DFT results

With PBEsol, we obtain for inverse Heusler Ti2FeGa a bulk elastic modulus of 162 GPa. With GLLB-SC, we obtain for LiAg2TaSe4 (I-4) (-3% uniaxial deformation along [100]) (remark: doubtful) a m_e* of 0.69 m_0. Calculations on MoPt4Ni4 (I4/mmm) with WC yield a density of states within about 0.2 eV of the Fermi energy of 1.263 states/eV per atom. Calculations on AuCuSnTe3 (P21/m) (in the AgCuSnTe3 lattice) with PBEsol yield a density of states within about 0.4 eV of the Fermi energy of 0.461 states/eV per atom. Calculations on Rb2PbCd2Se4 (C2/m) (at 2 GPa) with PBEsol yield a calculated smallest valence-to-conduction band gap at the same k-point of 1.783 eV. With CHGNet 0.3.0 (machine-learned potential), we obtain for U4Ir4TlIn (P4/m) (under biaxial strain of +1.5% in the (001) plane) a volume per atom of 21.4 A^3/atom. With PBEsol, we obtain for ordered YAs0.25Sb0.75 (Cmmm) a volume per atom of 27.4 A^3/atom. With v2-sregTM, we obtain for Pd8Ag3 (C2/m) a calculated band gap of 0.00 eV. Calculations on ZrCo6P4 (P-6m2) (under biaxial strain of -1.2% in the (10-10) plane) with r2SCAN yield a unit-cell edge length c of 3.407 Å, a calculated density of 7.734 g/cm^3, a mean distance to the closest neighbouring atom of 2.232 Å, a shortest center-to-vertex distance in the P coordination polyhedron of 2.155 Å, a longest P bond length in the first coordination shell of 2.309 Å and a lattice strain perpendicular to the (10-10) planes of 0.975 %. Calculations on SrTlO6Br (P312) (in the SrTlO6I lattice) with r2SCAN yield a bulk elastic modulus of 67 GPa. With PBEsol, we obtain for Cr4FeCoAl6 (Amm2) (remark: not the ground state) a calculated band gap of 0.00 eV. Calculations on LuRbO2 (R-3m) with PBEsol yield a volume per atom of 18.3 A^3/atom. In experiments on it, the volume is 15.98 Å³/atom (diffraction). With MACE-MPA-0 (machine-learned potential), we obtain for Ba4Co (Fdd2) a lowest zone-center optical phonon frequency (negative if imaginary) of 29.37 1/cm. Calculations on a sheet of CdSn5O6 (strained +0.8% along both in-plane axes) with SevenNet-0 (machine-learned potential) yield an E_strain of 0.906 meV per atom and an average in-plane stress σ_2D (+ tensile, − compressive) of 0.461 N/m. Calculations on In4BP2Sb3 (C2) with PBEsol yield a mean distance between the boron site and the 6 closest atoms of 2.672 Å. With SevenNet-l3i5 (machine-learned potential), we obtain for Ba2SrCaSe3S (C2/m) (C2/m atomic arrangement with 42% mixed pairs) an E − E(Pm ordering) of -0.055 meV per atom.